Simulation summary

formula & space group & case & theory & remark & volume [Å³/atom] & measured \\
\hline
ordered Al0.25Ga0.75P & P3m1 & - & GFN1-xTB (tight binding) & - & 22.2 & - \\
Sr4SbAsBr2 & I-4m2 & - & PET-OMat-S (machine-learned potential) & - & 35.5 & - \\
As3 K1 Mg4 & P4/mmm & - & PBEsol & - & 25.0 & - \\
C1 Si7 Sn8 & R3m & P = 4 GPa & MACE-MPA-0 (machine-learned potential) & - & 24.6 & - \\
Ni1 Sc3 Zn2 & P4/mmm & - & vdW-DF-cx & - & 17.1 & - \\
Hg1 Pb2 Sn3 Te6 & C2/m & -1.6% uniaxial strain parallel to [010] & PET-MAD-S 1.6 (machine-learned potential) & - & 32.7 & - \\
selenium trioxide & P-421c & P = 2 GPa & r2SCAN+D3(BJ) & - & 13.4 & SeO3 (P-421c) at ambient pressure: volume 15.32 Å³/atom (diffraction) \\
Ba5 In8 La2 Sr1 & I4/mmm & - & PBEsol & - & 34.1 & - \\
P6 Sc8 Zr1 & R-3 & P = 1.5 GPa & PET-OMat-S (machine-learned potential) & - & 20.3 & - \\
Ag1 Ca4 Pd3 Zn2 & C2 & - & r2SCAN+rVV10 & - & 21.5 & - \\
Pd5Cu3 & P4/mmm & - & PBEsol & - & 13.4 & - \\
B-tantalum(V) oxide & - & biaxial ε∥ = +0.5%, (001) plane & PBEsol & - & 12.0 & unstrained Ta2O5 (Pmmm): volume 12.73 Å³/atom (diffraction) \\
BaPdO3 & P63/mmc & - & PET-OMat-S (machine-learned potential) & - & 15.4 & - \\
As2 Ga3 In2 Sb3 & R3m & biaxial ε∥ = +1.6%, (0001) plane & GAM & - & 32.3 & - \\
CuO & P42/mmc & +0.75% biaxial strain in the (110) plane & PET-OMAD-S (machine-learned potential) & - & 10.7 & unstrained CuO (C2/c): volume 9.85 Å³/atom (diffraction) \\
Hf1 Pt2 Se5 Te1 & P3m1 & - & r2SCAN+rVV10 & - & 23.4 & - \\
Al4 In2 P3 Sb3 & P3m1 & - & r2SCAN & - & 26.5 & - \\
Al4 Co2 Ru1 & R3m & - & MACE-MPA-0 (machine-learned potential) & - & 13.6 & - \\
Cd1 Mg4 S3 Te2 & Imm2 & - & PBEsol & - & 26.7 & - \\
C12H12F4CuN2 & P-1 & - & rVV10 & - & 9.2 & - \\
Au4 Ca1 Pt2 & I4/mmm & - & PBEsol & - & 18.1 & - \\
zinc-blende CdS & F-43m & - & optB88-vdW & - & 26.4 & volume 24.81 Å³/atom (diffraction) \\
Mg1 S3 Se2 Zn4 & R3m & - & MACE-MPA-0 (machine-learned potential) & - & 22.2 & - \\
As2 Ga3 In1 P2 & Cm & - & PBEsol & - & 22.6 & - \\
Fe1 Mn1 Ni1 Pt3 & P4mm & P = 2 GPa & PBEsol & not the ground state & 13.3 & - \\
ScAgLi2 & Fm-3m & - & MS0 & - & 17.0 & - \\
stannous bromide & Pnma & -1.5% uniaxial strain parallel to [001] & r2SCAN+rVV10 & - & 31.1 & - \\
Cr1 Na2 O4 Sc1 & P2/m & - & r2SCAN & - & 10.9 & - \\
Gd1 Na1 Se2 & R-3m & - & PBEsol & - & 25.4 & - \\
Ni1 Ti2 W3 & C2 & P = 8 GPa & PET-OMat-S (machine-learned potential) & - & 15.0 & - \\
BeSe & P63/mmc & at 8 GPa & HSE06 & - & 13.6 & - \\
As1 Ca1 Rh1 & P213 & P = 2 GPa & LDA & - & 20.1 & - \\